Calculated properties

Formula, Space group, Case, observed, Functional, Result
hexagonal Cu1 Nd1 Si1, "P6₃/mmc, No. 194", -, -, r²SCAN, energy of formation -0.68 eV per atom
cubic CuI (copper(I) iodide), "F4̄3m, No. 216", -, -, r2SCAN+rVV10, net moment 0.00 μB per atom
tetragonal S5 Sr1 Y4, "I4/mmm, No. 139", -, -, r²SCAN, surface energy of the lowest termination of the easiest face 0.52 J/m²; work function of the lowest termination of the easiest face 1.35 eV
Ca2CuN2, I4/mmm, -, -, r²SCAN, volume 15.4 Å³ per atom
ZrCuSi2, P4/nmm, neutral Cu vacancy, -, r²SCAN, change of the net moment by a vacancy 0.00 μB
Ca2BiI, I41/amd, interstitial H, -, "the study of a defect (r2SCAN+rVV10, against HSE06's band edges)", "defect's formation energy in mid-gap, under the growth that favours it 1.39 eV; formation energy of interstitial H⁺ at the valence-band top 0.75 eV"
chalcopyrite CuAlSe2, I-42d, -, band gap = 2.7 eV, HSE, calculated band gap 2.28 eV
orthorhombic La2 Pb1 Ru2, "Cmmm, No. 65", nonmagnetic calculation, -, r²SCAN, energy of formation -0.37 eV per atom
"Si: silicon with 1 B added and 4 Si removed, in charge state −2, structure 3990b1", -, -, -, PBEsol, energy from the start -0.70 eV
"HfO2: monoclinic HfO2 with 3 C, 1 F and 1 H added, and 3 O removed, in charge state +2, structure 95853c", -, -, -, PBEsol, energy from the start -5.54 eV
tetragonal As1 Mg1 Na1, "P4/nmm, No. 129", -, -, HSE, calculated least direct gap 1.83 eV
SmNiGe, P4/nmm, -, -, GGA-PBEsol, density 8.34 g/cm³; states at Fermi level 1.10 per eV per atom
gunningite (ZnSO₄·H₂O), -, -, formation enthalpy = -1304.5 kJ/mol for ZnSO4(H2O) (298 K), r²SCAN, energy of formation -1.43 eV per atom
"TiC on 2.1 nm HfO2 and 0.5 nm SiO2, oxygen plane with 3 vacant, contact plane with 4 vacant, second plane with 3 N and 1 O", -, -, -, LDA, threshold voltage -0.0804 V; log10 of the gate leakage -2.39 A/cm²; channel charge 14.2 10¹²/cm²; effective work function 4.12 eV; work of separation 11.4 J/m²
cubic Pd4 Rb1 Sr1 (111) surface, "F4̄3m, No. 216", "same orientation, cut at a different position", -, DFT-LDA, surface energy 1.02 J/m²
cubic Ni4 Sc1 Sn1, "F4̄3m, No. 216", -, volume = 13.67 Å³/atom (diffraction), r²SCAN, volume 13.3 Å³ per atom